Task: estimate the r2SCAN result for Ag2GaSn (space group P-6m2) (remark: doubtful).
Answer: mean Fermi velocity 9.695 10⁵ m/s

Q: What does PBE+D3(BJ) give for a neutral vacancy on the S sublattice (site 1 of 4) in WTaS4 (space group Cm) (36-site supercell)?
A: The density of states within about 0.4 eV of the Fermi level is 0.430 states/eV per atom.

Q: What does revTPSS give for a neutral O interstitial in Mo2S3Se (space group P3m1) (24-atom cell)?
A: The calculated widest gap near the Fermi level is 0.362 eV and the calculated gap between filled and empty levels is 0.362 eV.
In experiments on Mo2S3Se (alloy, P63/mmc), the optical gap is 1.79 eV (1 layer, photoluminescence).

Q: What does PBE0+D3(BJ)-ATM give for a 2D sheet of ordered AlTe0.25Se0.25S0.5?
A: The calculated band gap is 2.90 eV.